DFT-HSE06 run on herzenbergite (SnS) finished: energy of formation = -0.43 eV per atom [experiment: formation enthalpy -24.3 kcal/mol (298 K)]
vdW-DF2 run on TiOCl [Pmmn] (remark: in its own antiferromagnetic order) finished: net moment = 0.00 μB per atom
revTPSS run on L12 PbPd₃ finished: lattice constant a = 4.036 Å [experiment: a = 4.02 Å (synthetic)]
DFT-r2SCAN run on α-Fe2O3 [R-3c] finished: elastic constant C44 = 83.1 GPa, elastic constant C66 = 93.9 GPa [experiment: C44 85 GPa (hematite, single crystal, 298 K, sample quality questionable), C66 93.5 GPa (hematite, single crystal)]
r2SCANh run on 2-MnP4 [P-1], on the r2SCAN structure finished: calculated band gap = 1.31 eV [experiment: MnP4 (monoclinic 8-layer (8L), C2/c): band gap 0.28 eV (single crystal, thermal gap, twice the resistivity activation energy, resistivity vs temperature)]
revPBE+D3 run on 211 MAX phase AlV₂C finished: isotropic shear modulus = 150 GPa, isotropic Young's modulus = 359 GPa, isotropic Poisson's ratio = 0.196, elastic constant C11 = 373 GPa, elastic constant C12 = 89.0 GPa, elastic constant C13 = 120 GPa [experiment: shear modulus 116 GPa (polycrystal, ultrasonic speeds of sound), Young's modulus 277 GPa (polycrystal, sound velocity), Poisson's ratio 0.2 (211 MAX phase)]
revPBE run on MnHoO₃ [P6₃cm] finished: isotropic shear modulus = 69.1 GPa, isotropic Young's modulus = 179 GPa, isotropic Poisson's ratio = 0.293, elastic constant C11 = 200 GPa, elastic constant C12 = 91.5 GPa, elastic constant C13 = 113 GPa
revTPSS run on C15 Cr₂Nb finished: bulk modulus = 249 GPa [experiment: bulk modulus 229.4 GPa (experiment quoted from Chu et al. 1995)]